Computed values

- LaMnCo₂ [R3̄m]: optPBE-vdW DOS within ~0.2 eV of EF 1.023 states/eV per atom, Fermi-surface average of vF 2.196 10⁵ m/s, spin polarization near the Fermi level -42.14 %, maximum local spin moment 2.186 Bohr magnetons
- ordered Ga₀.₂Al₀.₈N [Immm], at 6 GPa: r²SCAN calculated lowest direct band-gap energy E_dir 4.348 eV
- WCoP [P-62m]: r²SCAN ρ 12.63 g/cm³, average nearest-neighbour interatomic distance 2.246 Å, a-axis lattice constant 5.749 Å, unit-cell edge length c 3.773 Å, mean W-site bond distance (CN = 15) 2.747 Å
- Pb3ZnSn2S6 [C2/m]: GGA-PBEsol (remark: without LO-TO splitting) highest optical phonon frequency at Γ 333 cm-1
- GeSi₅C₆ [P3m1], with the lattice vectors of SnSi₅C₆: evGW0@PBEsol calculated lowest direct band-gap energy E_dir 4.054 eV
- Nb₂PtS₄Se₂ [P3m1]: r2SCAN+rVV10 formation energy per atom -0.93 eV per atom
- GeSi₈C [R3m]: GFN1-xTB (tight binding) volume 20.0 Å^3/atom
- HgZn3Se3Te [P3m1]: mTASK hole eff. mass (directional harmonic avg.) 0.285 m_0
- Cu₂In [Cmcm], at 2 GPa: HISS min. optical phonon freq. at Γ (imag. as negative) 48.53 cm-1
- Li2SiO3 [Cc]: LDA calculated E_gap 5.25 eV
- low cristobalite (SiO₂): r²SCAN volume 14.4 Å^3/atom [observed: volume 14.11 Å³/atom (10 K, diffraction)]
- InTaSe₄ [P2/c], +2% [100] uniaxial strain, lateral dimensions fixed: MS2 DOS within ~0.4 eV of EF 0.153 states/eV per atom